Calculated properties

Crystal  Symmetry  System  observed  Functional  Calculated band gap [eV]
KLaHfSnO6  P4mm  1 + 1 superlattice  -  HSE06@PBE  4.65
tin(IV) sulfide  -  two-dimensional structure, bilayer, one layer rotated by 180°, S directly above Sn  -  LDA  1.28
defect chalcopyrite cadmium thioaluminate  I4̄  -  band gap = 3.82 eV (single crystal, 295 K, transmittance and reflectance)  PBEsol  2.54
rhombohedral Hf₂ZrSnH₈  R3̄m  (2+2) SL  -  r2SCAN  0.00
rhombohedral LaYCF  R3̄m  (2+2) SL  -  WC  0.00
NbOS  -  sheet  -  optB86b-vdW  0.00
PtTe2  -  sheet, two layers, parallel, Te over Te  -  PBE  0.28
trigonal In₃PSb₂  P3m1  -  -  PBEsol  0.00
tetragonal ordered AlAs₀.₅P₀.₅  P4/mmm  (1+1) SL  -  PBE  0.00
rhombohedral PbSiGe₂  R3m  -  -  PBE  0.00
Ge4SSeTe2  Pm  -  -  rev-vdW-DF2  0.30
rhombohedral Tl₂AlGaSe₂Te₂  R3m  (1+1) SL  -  LDA  0.00
indium monosulfide  -  two-dimensional structure, parallel-stacked bilayer, S on top of In  -  optB88-vdW  1.12
Bi2Zn  I4/mmm  -  -  PBEsol  0.00
orthorhombic InAlAsP  Pmm2  -  -  PBEsol  1.03
monoclinic GeCAs₂O  Cc  -  -  PBEsol  0.66
tetragonal Zr₂NiPtGe₂  P4̄m2  (1+1) SL  -  PBEsol  0.41
ZrC  P63/mmc  -  -  WC  0.00
trigonal ordered Al₀.₅Ga₀.₅N  P3m1  (1+1) SL  -  GW (G0W0@PBE)  4.29
orthorhombic TaVNb₂N₄  Pmm2  (2+2) SL  -  LDA  0.00
trigonal ordered SnS₀.₅Se₀.₅  P3m1  -  -  PBE  0.00
PtSSe  -  two-dimensional structure  -  PBE+D3(BJ)  1.51
Mg2Zn2S3Se  Cm  2 + 2 superlattice  -  PBE0@PBE  4.09
monoclinic Ru₂NiPtGeSi₃  Pm  (2+2) SL  -  PBE  0.00
PdPtAu2  P-6m2  2 + 2 superlattice  -  LDA  0.00
bismuth(III) telluride  -  two-dimensional structure, bilayer, one layer rotated by 180°, Te directly above Te  -  HSE06  1.22
trigonal MoWSe₂Te₂  P3m1  (2+2) SL  -  HSE06@PBE  1.09
ScGe₂SbS₅  -  two-dimensional structure, two monolayers stacked with a 180° twist, sulfur above deeper-lying sulfur  -  rVV10  0.00
MgCl2  -  sheet, two layers, parallel, Cl over Mg  -  HSEsol  7.19
chalcopyrite silver aluminium sulfide  -  -  band gap = 3.13 eV (chalcopyrite)  B3PW91  3.25
MoSSe  -  two-dimensional structure  -  WC  1.68
molybdenum disulphide  -  two-dimensional structure, 2L, θ = 180°, S-over-hollow registry  -  non-SCC DFTB+LJ (tight binding)  1.95